Q: What does PBEsol give for In$_{2}$BAlN$_{4}$ (space group I$\bar{4}$, tetragonal)?
A: The lattice constant a is 4.564 angstrom, the c-axis lattice parameter is 8.535 angstrom, the crystal density is 6.042 g/cm^3, the mean nearest-neighbour (NN) spacing is 1.783 angstrom, the minimum first-shell coordination distance d$_{min}$ of In is 2.147 angstrom and the largest In–ligand distance in the first coordination shell is 2.191 angstrom.

Q: What does PBEsol give for the tin antimonide Sn$_{3}$Sb$_{2}$ (space group Pn$\bar{3}$m, cubic) (biaxially strained by +2% in the (001) plane, cell otherwise fixed)?
A: The computed electronic band gap is 0.00 eV.
Measurements on unstrained Sn3Sb2 (phase not stated) find a band gap of 0 eV (a metal, no gap).

Q: What does SevenNet-0 (machine-learned potential) give for the chromium vanadium oxide CrVO$_{3}$ (space group R3, rhombohedral)?
A: The average volume per atom is 10.5 A^3/atom.

Task: estimate the PBE result for a 2D sheet of SbScSeTe$_{2}$.
Answer: ΔH$_{f}$ -0.74 eV per atom

Q: What does rigid-ion Morse (force field) give for Ba2ZrTiO6 (space group P4/mmm) (-1.5% uniaxial strain along [110])?
A: The average volume per atom is 13.8 A^3/atom.

Q: What does PBEsol give for RuAsP (space group Pmn2$_{1}$, orthorhombic)?
A: The lattice constant a is 2.913 angstrom, the cell parameter along the b axis is 6.030 angstrom, the c-axis lattice parameter is 5.265 angstrom, the crystal density is 7.433 g/cm^3 and the mean nearest-neighbour (NN) spacing is 2.335 angstrom.
Experiment gives RuAsP (loellingite, Pnnm) a density of 7.41 g/cm³ (298 K).

Q: What does PBE give for corundum-type indium(III) oxide (biaxial ε$_{∥}$ = -0.5%, (10$\bar{1}$0) plane)?
A: The average volume per atom is 13.2 A^3/atom.
In the lab, unstrained In2O3 (R-3c) shows a volume of 12.61 Å³/atom (diffraction).

Task: estimate the PET-MAD-S 1.6+D3(BJ) (machine-learned potential) result for Mg6SeSTe4 (space group No. 21).
Answer: average volume per atom 29.8 A^3/atom

Q: What does PBE give for Cr2WMoN4 (space group P3m1) (-2.4% biaxial strain in the (0001) plane) (remark: doubtful)?
A: The density of electronic states g(E) within roughly 0.4 eV on either side of the Fermi level is 0.564 states/eV per atom.

Q: What does PET-MAD-S 1.6 (machine-learned potential) give for Cu2ClBr (space group P3m1)?
A: The compression modulus is 56 GPa.

Task: estimate the PET-MAD-S 1.6 (machine-learned potential) result for TiTaRu2 (space group P4/mmm) (+2% biaxial strain in the (110) plane, other dimensions held).
Answer: strain energy per atom 13.40 meV per atom and average in-plane stress (σ$_{xx}$ + σ$_{yy}$)/2 (tensile > 0) 6.761 GPa

Task: estimate the r2SCAN result for a 2D sheet of molybdenum rhenium selenide MoReSe$_{4}$.
Answer: WF 4.47 eV